We ran PBE0@PBE on a sheet of monoclinic GaTe in C2/m (2 layers) and found that its theoretical direct band gap is 2.484 eV. In the lab, GaTe (C2/m) shows a band gap of 1.67 eV (nanostructure, 4 layers, room-temperature photoluminescence peak).